DFT results

compound	symmetry	observed	theory	result
Y2MnNi4P3	P-4m2	-	PBEsol+DMFT	largest lasting moment of a d shell in the paramagnet 3.448 μB; largest instantaneous moment of a d shell 3.616 μB
WO3	Cc	WO3 (P21/c): volume 13.24 Å³/atom (diffraction)	r²SCAN	volume 13.6 Å³ per atom